{"formula": "magnesium mercury oxide MgHg3O4", "sg": "Pm, no. 6", "xc": "MACE-MPA-0 (machine-learned potential)", "ΔHf [eV/atom]": -0.91}
{"formula": "tin silicide SnSi5", "sg": "C2/m, no. 12", "xc": "DFT (PBEsol)", "unit cell dimension a [angstrom]": 17.36, "b lattice parameter [angstrom]": 3.962, "c-axis length [angstrom]": 7.933, "ρ [g/cc]": 3.240, "mean nearest-neighbour distance [angstrom]": 2.384, "lattice angle β of the conventional cell [°]": 103.2}
{"formula": "strontium magnesium vanadium oxide SrMgVO4", "sg": "I4mm, no. 107", "xc": "optB88-vdW", "magnetic moment per atom [μB/atom]": 0.12}
{"formula": "GeSi2O6", "sg": "C222, no. 21", "case": "(001) in-plane biaxial strain of -0.75%", "xc": "DFT (PBEsol)", "remark": "doubtful", "shortest Ge–neighbor distance in the first coordination shell [angstrom]": 1.729, "maximum distance from Ge to its first-shell neighbors [angstrom]": 1.729}
{"formula": "InBAl2As4", "sg": "Pm, no. 6", "xc": "DFT-LDA", "V/N [A^3/atom]": 21.0}
{"formula": "scandium gallium aluminum oxide Sc2GaAlO6", "sg": "P-6m2, no. 187", "case": "-1.2% [11-20] uniaxial strain", "xc": "DFT (PBEsol)", "c-axis length [angstrom]": 11.65, "ρ [g/cc]": 4.427, "mean nearest-neighbour distance [angstrom]": 1.936, "shortest Al–neighbor distance in the first coordination shell [angstrom]": 1.861, "maximum distance from Al to its first-shell neighbors [angstrom]": 1.876, "average transverse strain [%]": 0.385}
{"formula": "B20 CoGe", "sg": "P213, no. 198", "case": "at 15 gigapascals", "xc": "r2SCAN meta-GGA", "V/N [A^3/atom]": 11.2}
{"formula": "cobalt nickel antimonide CoNiSb2", "sg": "P4mm, no. 99", "xc": "r2SCAN meta-GGA", "DOS within ~0.2 eV of EF [states/eV per atom]": 0.792, "average electron speed at the Fermi level [10⁵ m/s]": 3.177}
{"formula": "manganese oxide MnO2", "sg": "Pnnm, no. 58", "xc": "SevenNet-0+D3(BJ) (machine-learned potential)", "remark": "not the ground state; doubtful", "V/N [A^3/atom]": 9.6, "observed": "MnO2 (P42/mnm): volume 9.25 Å³/atom (diffraction)"}
{"formula": "tantalum tungsten molybdenum carbide TaW2Mo3C6", "sg": "P3m1, no. 156", "case": "(0001) in-plane biaxial strain of +0.75%", "xc": "r2SCAN meta-GGA", "DOS within ~0.4 eV of EF [states/eV per atom]": 0.272, "elastic strain energy [meV/atom]": 2.957, "mean in-plane stress σ∥ (positive = tensile) [GPa]": 5.897}
{"formula": "AgInTe2", "sg": "R3m", "xc": "MACE-MPA-0 (machine-learned potential)", "C44 [GPa]": 4.63, "Hill-averaged Poisson ratio": 0.402, "polycrystalline P-wave velocity [km/s]": 2.791, "transverse wave speed cT in a polycrystalline solid [km/s]": 1.130, "Debye temperature from elastic wave velocities [K]": 116.2, "observed": "AgInTe2 (I-42d): transverse speed of sound 1.504 km/s (polycrystal, 295 K, ultrasonic pulse-echo), Debye temperature 156 K (calorimetric, low-temperature heat capacity); AgInTe2 (diamond-like, I-42d): longitudinal speed of sound 3.159 km/s (ceramic, ultrasonic resonance interference)"}
{"formula": "Fe2PtNi9", "sg": "P4/mmm", "case": "+2% biaxial strain in the (001) plane", "xc": "DFT (PBEsol)", "out-of-plane strain ε⊥ for the (001) orientation [%]": -2.377}
{"formula": "cobalt nickel silicide CoNi3Si8", "sg": "Cmmm, no. 65", "case": "-2% [001] uniaxial strain", "xc": "GFN1-xTB (tight binding)", "V/N [A^3/atom]": 14.6}
{"formula": "titanium oxide TiO2", "sg": "P3121, no. 152", "xc": "MACE-MPA-0 (machine-learned potential)", "V/N [A^3/atom]": 19.7, "observed": "TiO2 (P42/mnm): volume 10.39 Å³/atom (300 K, diffraction)"}
{"formula": "CdSiBi2", "sg": "P-4m2, no. 115", "xc": "DFT (PBE)", "remark": "doubtful", "average electron speed at the Fermi level [10⁵ m/s]": 5.345}
{"formula": "lanthanum hafnium nitride LaHfN2", "sg": "P4/mmm, no. 123", "xc": "PET-OMat-S (machine-learned potential)", "lowest ω_opt(Γ) (< 0 if imaginary) [cm⁻¹]": -184.2}
{"formula": "Au3In4Sn2 intermetallic", "sg": "P-3m1, no. 164", "case": "P-3m1-ordered, unlike-pair fraction 67%", "xc": "DFT (PBEsol)", "ΔHf [eV/atom]": -0.22}
{"formula": "AgInAsCl", "sg": "I212121, no. 24", "case": "-1.5% biaxial strain in (001), no Poisson relaxation", "xc": "SevenNet-0+D3(BJ) (machine-learned potential)", "remark": "doubtful: it relaxed to a cell whose proportions differ from the given one's by over 8%", "elastic strain energy [meV/atom]": 3.929, "mean in-plane stress σ∥ (positive = tensile) [GPa]": -1.585}
{"formula": "SnGeS2Se2", "case": "2D sheet, uniaxial strain of +1% parallel to the shortest primitive vector", "xc": "r2SCAN meta-GGA", "EA [eV]": 5.67}
{"formula": "Sn2Si3C4Ge", "sg": "R3m, no. 160", "case": "(0001) in-plane biaxial strain of -0.5%", "xc": "MACE-MPA-0 (machine-learned potential)", "V/N [A^3/atom]": 14.7}
{"formula": "tantalum niobium nitride TaNbN2", "sg": "Pm, no. 6", "case": "+2% [100] uniaxial strain", "xc": "rev-vdW-DF2", "DOS within ~0.4 eV of EF [states/eV per atom]": 0.136}
{"formula": "ZnSiO3", "sg": "Cm, no. 8", "xc": "SevenNet-l3i5 (machine-learned potential)", "bulk modulus [GPa]": 68, "observed": "ZnSiO3 (ilmenite): bulk modulus 216 GPa (K' assumed 4, static compression XRD)"}
{"formula": "W4S7Se", "sg": "Pm, no. 6", "case": "-1% [010] uniaxial strain", "xc": "PBE0@PBE", "calculated lowest direct bandgap [eV]": 2.533}
{"formula": "SnSi5Ge6", "sg": "Cm", "case": "-0.5% uniaxial strain along [010]", "xc": "GFN1-xTB (tight binding)", "calculated energy band gap [eV]": 0.17}